DFT results

monoclinic Cu₂ZnTiSe₄ (C2, monoclinic)
functional: PET-MAD-S 1.6 (machine-learned potential)
cell volume per atom: 22.0 A^3/atom

rhombohedral Hf₂CO (R3̄m, rhombohedral)
functional: PBE
cell volume per atom: 12.4 A^3/atom

alpha-LiAlO₂ (R3̄m, rhombohedral)
functional: PBEsol
cell volume per atom: 8.1 A^3/atom
experimental value: LiAlO2 (P41212): volume 10.43 Å³/atom (345 K, diffraction)

Cs₂AgBiI₆ double perovskite
functional: PBE+D3(BJ)
cell volume per atom: 44.5 A^3/atom

monoclinic BAlAsSb (Cm, monoclinic)
functional: LDA
cell volume per atom: 20.5 A^3/atom

rutile VO2 (P42/mnm)
functional: PBEsol
cell volume per atom: 9.6 A^3/atom
experimental value: volume 9.77 Å³/atom (diffraction)

Ag
functional: EAM (force field)
cell volume per atom: 17.1 A^3/atom
experimental value: volume 17.05 Å³/atom (293 K, diffraction)

hexagonal ZrBeSi (P6₃/mmc, hexagonal)
functional: PBEsol
cell volume per atom: 14.3 A^3/atom

4H-SiC (P63mc)
functional: PBE
cell volume per atom: 10.5 A^3/atom
experimental value: SiC (R3m): volume 10.36 Å³/atom (diffraction)

Bi3SbSe3Te3 (Pm)
functional: PET-OMAD-S+D3(BJ) (machine-learned potential)
cell volume per atom: 28.7 A^3/atom

trigonal TaWC (P3m1, trigonal)
functional: PBEsol
cell volume per atom: 12.9 A^3/atom

orthorhombic AuCuSb (Pmm2, orthorhombic)
functional: PBEsol
cell volume per atom: 18.3 A^3/atom